Simulation summary

Within r2SCAN meta-GGA, Ba$_2$HfO$_2$S$_2$ (space group I4/mmm) is found to have a mean atomic volume of 21.0 A^3/atom.
Lu$_2$Ge$_2$O$_7$ (space group P$\bar{1}$) was studied in r2SCAN meta-GGA, where its mean atomic volume equals 12.2 A^3/atom. Experiment gives Lu2Ge2O7 (P41212) a volume of 12.57 Å³/atom (diffraction).
Y$_5$Mg$_4$Ru$_4$ (space group I4/m) was studied in r2SCAN meta-GGA, where its elastic constant C$_{11}$ equals 111 GPa, its elastic constant C$_{12}$ equals 54.9 GPa, its elastic constant C$_{13}$ equals 70.8 GPa, its elastic constant C$_{33}$ equals 108 GPa, its elastic constant C$_{44}$ equals 41.9 GPa and its elastic constant C$_{66}$ equals 40.5 GPa.
La6P3TeS2 (space group C2/m) was studied in r²SCAN+rVV10, where its mean Bader effective charge Q$_B$ of La equals 1.64 e, its mean Bader effective charge Q$_B$ of P equals -1.84 e, its mean Bader effective charge Q$_B$ of Te equals -1.33 e and its mean Bader effective charge Q$_B$ of S equals -1.48 e.
SrMgAgSn$_2$ (space group I$\bar{4}$m2) was studied in r2SCAN meta-GGA, where its elastic constant C$_{11}$ equals 82.5 GPa, its elastic constant C$_{12}$ equals 27.9 GPa, its elastic constant C$_{13}$ equals 31.1 GPa, its elastic constant C$_{33}$ equals 97.3 GPa, its elastic constant C$_{44}$ equals 28.3 GPa and its elastic constant C$_{66}$ equals 19.8 GPa.
Within r²SCAN+rVV10, GeP (space group R$\bar{3}$m) is found to have an imaginary part of the dielectric constant due to interband transitions at 3 eV of 7.8 and an imaginary part of the dielectric constant due to interband transitions at 5 eV of 16.
La$_4$ZrP$_5$ (space group I4) was studied in r²SCAN+rVV10, where its bulk modulus equals 82 GPa.
NiSi64 (space group P-43m) was studied in r2SCAN meta-GGA, where its 3d orbital population per Ni atom (occupied states) equals 9.1, its occupied Ni 3d band centre relative to the VBM equals -1.41 eV, its 3p orbital population per Si atom (occupied states) equals 2.8 and its occupied Si 3p band centre relative to the VBM equals -3.75 eV.